Computed values

1. Eu2Rh11H6 (No. 123): DFT (r2SCAN) volume 12.4 Å³/atom
2. Na2Pd3Se4 (No. 71): DFT (r2SCAN) volume 21.3 Å³/atom
3. Cs2CoH7 (No. 111): DFT (r2SCAN) volume 18.3 Å³/atom
4. CrNbF6 (No. 2): r²SCAN+rVV10 volume 13.2 Å³/atom; vs expt.: CrNbF6 (I4/mmm): volume = 16.22 Å³/atom (293 K, diffraction)
5. Na2LiHg (F-43m): DFT (r2SCAN) volume 23.9 Å³/atom
6. NaScTeSe (No. 156): r²SCAN+rVV10 volume 25.6 Å³/atom
7. Mn7Ni16Si6 (No. 225): r²SCAN+rVV10 volume 11.7 Å³/atom
8. chalcopyrite CuInS2 (I-42d): DFT (r2SCAN) volume 21.2 Å³/atom; vs expt.: volume = 21.20 Å³/atom (diffraction)